Simulation summary

| Compound | Symmetry | Case | Functional | Remark | Result | expt. |
|---|---|---|---|---|---|---|
| Na₂Pd₃ | #71 | - | HISS | - | DOS within ~0.2 eV of E_F 0.306 states/eV per atom | - |
| TiAl₂ | #63 | lattice parameters set to MoAl₂ values | GGA-PBEsol | - | DOS within ~0.2 eV of E_F 0.639 states/eV per atom | - |
| SrPtSn₂Si | #107 | lattice parameters set to BaPtSn₂Si values | HISS | - | DOS within ~0.2 eV of E_F 0.222 states/eV per atom | - |
| Ta₅Cu | #12 | - | HSE | - | DOS within ~0.2 eV of E_F 0.659 states/eV per atom | - |
| CoNiP | #129 | - | LDA (VWN) | - | DOS within ~0.2 eV of E_F 0.245 states/eV per atom | - |
| VRh | Pm-3m | - | GGA-PBEsol | - | DOS within ~0.2 eV of E_F 1.535 states/eV per atom; average Fermi velocity 2.944 10⁵ m/s; spin polarisation near the Fermi level 50.03 %; largest single-site spin moment (m_max) 1.209 μ_B | - |
| Ti₄TaIr₃ | #139 | - | HSE | - | DOS within ~0.2 eV of E_F 0.226 states/eV per atom | - |
| CaYIr₂Ga | #44 | +4.5% [001]/[100] shear strain | HSE | - | DOS within ~0.2 eV of E_F 0.426 states/eV per atom; energy relative to the unstrained structure 5.922 meV/atom; shearing stress 2.081 GPa | - |
| MgPt2In | I4/mmm | - | LDA | - | DOS within ~0.2 eV of E_F 0.226 states/eV per atom; average Fermi velocity 10.68 10⁵ m/s | - |
| CaAu2GaGe | I4mm | on the lattice of CaRh2GaGe | GGA-PBEsol | - | DOS within ~0.2 eV of E_F 0.405 states/eV per atom; direction-averaged Drude plasma frequency 5.838 eV; intraband plasma energy for polarisation parallel to the basal plane 5.642 eV; ω_p ∥ c 6.210 eV; direction-averaged ρλ 11.90 10⁻¹⁶ Ω m²; in-plane ρλ product 12.30 10⁻¹⁶ Ω m² | - |
| Hf2PdIr | Fm-3m | - | LDA | - | DOS within ~0.2 eV of E_F 0.792 states/eV per atom | - |
| Mg₃Pd₂Cu | #123 | - | LDA | - | DOS within ~0.2 eV of E_F 0.330 states/eV per atom | - |
| Au | Fm-3m | +1.5% uniaxial strain along [111], other dimensions held | LDA | - | DOS within ~0.2 eV of E_F 0.295 states/eV per atom; average Fermi velocity 13.12 10⁵ m/s; direction-averaged Drude plasma frequency 8.744 eV; intraband plasma energy for polarisation parallel to the basal plane 8.766 eV; ω_p ∥ c 8.699 eV; direction-averaged ρλ 8.579 10⁻¹⁶ Ω m² | unstrained Au (Fm-3m): plasma energy = 9.1 eV (Drude plasma energy), plasma energy = 9.01 eV (unscreened Drude value), plasma energy = 8.45 eV (Drude fit to optical data) |
| Sc2Ag4Cu2B | I4/mmm | - | LDA | - | DOS within ~0.2 eV of E_F 0.756 states/eV per atom | - |
| ScCu₃ | #194 | - | r²SCAN | - | DOS within ~0.2 eV of E_F 0.521 states/eV per atom | - |
| Sc2ZnGa | P4/mmm | - | SG4 | - | DOS within ~0.2 eV of E_F 0.668 states/eV per atom; average Fermi velocity 3.490 10⁵ m/s; Voigt–Reuss–Hill shear modulus 48.84 GPa; modulus of elasticity (Hill average) 123.0 GPa; elastic stiffness constant C11 175.6 GPa; elastic stiffness constant C12 9.29 GPa | - |
| LuCoZn | #74 | - | r²SCAN | - | DOS within ~0.2 eV of E_F 0.598 states/eV per atom; Voigt–Reuss–Hill shear modulus 55.11 GPa; modulus of elasticity (Hill average) 143.2 GPa; Poisson's ratio (Hill) 0.299; longitudinal wave velocity of the polycrystalline aggregate 4.253 km s⁻¹; polycrystalline shear wave velocity 2.277 km s⁻¹ | - |
| ScMo₂B₄ | #71 | - | r2SCAN+rVV10+SOC | - | DOS within ~0.2 eV of E_F 0.217 states/eV per atom | - |
| ScPtCd | I4mm | - | TM | - | DOS within ~0.2 eV of E_F 0.310 states/eV per atom; average Fermi velocity 5.485 10⁵ m/s | - |
| Ti₃Zn₂Ga | #123 | - | r²SCAN | - | DOS within ~0.2 eV of E_F 0.910 states/eV per atom; direction-averaged Drude plasma frequency 4.226 eV; intraband plasma energy for polarisation parallel to the basal plane 4.574 eV; ω_p ∥ c 3.427 eV; direction-averaged ρλ 9.977 10⁻¹⁶ Ω m²; in-plane ρλ product 8.106 10⁻¹⁶ Ω m² | - |
| RbLiHgF₆ | #149 | - | LDA+U | doubtful: a missing or small moment may come from starting with too little spin, or none | DOS within ~0.2 eV of E_F 1.055 states/eV per atom | - |
| AuIn | #141 | - | MS0 | - | DOS within ~0.2 eV of E_F 0.391 states/eV per atom; average Fermi velocity 10.64 10⁵ m/s | - |
| YCuAu₂ | #123 | - | GGA-PBEsol | - | DOS within ~0.2 eV of E_F 0.581 states/eV per atom; average Fermi velocity 5.891 10⁵ m/s; Voigt–Reuss–Hill shear modulus 21.67 GPa; modulus of elasticity (Hill average) 61.03 GPa; elastic stiffness constant C11 139.7 GPa; elastic stiffness constant C12 88.42 GPa | - |
| Y₂Zn₄AlGa₃ | #21 | - | GGA-PBEsol | - | DOS within ~0.2 eV of E_F 0.221 states/eV per atom | - |
| Fe2P-type Pd₂Ge | - | biaxially strained by -2% in the (0001) plane | GGA-PBEsol | - | DOS within ~0.2 eV of E_F 0.215 states/eV per atom; energy relative to the unstrained structure 3.557 meV/atom; average in-plane normal stress (+ tensile, − compressive) -2.241 GPa | - |
| β-elemental tin | #141 | biaxially strained by -0.8% in the (100) plane | HSE | - | DOS within ~0.2 eV of E_F 0.410 states/eV per atom; average Fermi velocity 14.44 10⁵ m/s; energy relative to the unstrained structure 1.271 meV/atom; average in-plane normal stress (+ tensile, − compressive) -0.848 GPa | - |
| InGeSb₂ | #166 | lattice parameters set to InSnSb₂ values | GGA-PBEsol | - | DOS within ~0.2 eV of E_F 0.602 states/eV per atom; average Fermi velocity 9.136 10⁵ m/s | - |
| Sr₂Ni₃ | #71 | - | GGA-PBEsol | - | DOS within ~0.2 eV of E_F 0.648 states/eV per atom; Voigt–Reuss–Hill shear modulus 28.83 GPa; modulus of elasticity (Hill average) 74.54 GPa; direction-averaged Drude plasma frequency 2.927 eV; direction-averaged ρλ 19.52 10⁻¹⁶ Ω m²; Poisson's ratio (Hill) 0.293 | - |
| Ti₂W₂C₃ | #139 | - | MS-B86bl | - | DOS within ~0.2 eV of E_F 0.483 states/eV per atom | - |
| Mo₂BSi | #194 | - | SG4 | - | DOS within ~0.2 eV of E_F 0.510 states/eV per atom | - |
| L12 TiPt3 | Pm-3m | - | r2SCAN-L | - | DOS within ~0.2 eV of E_F 0.411 states/eV per atom; average Fermi velocity 2.531 10⁵ m/s | - |
| ZrNi₄In | #216 | - | GGA-PBEsol | - | DOS within ~0.2 eV of E_F 0.862 states/eV per atom; direction-averaged Drude plasma frequency 3.015 eV; direction-averaged ρλ 12.19 10⁻¹⁶ Ω m² | - |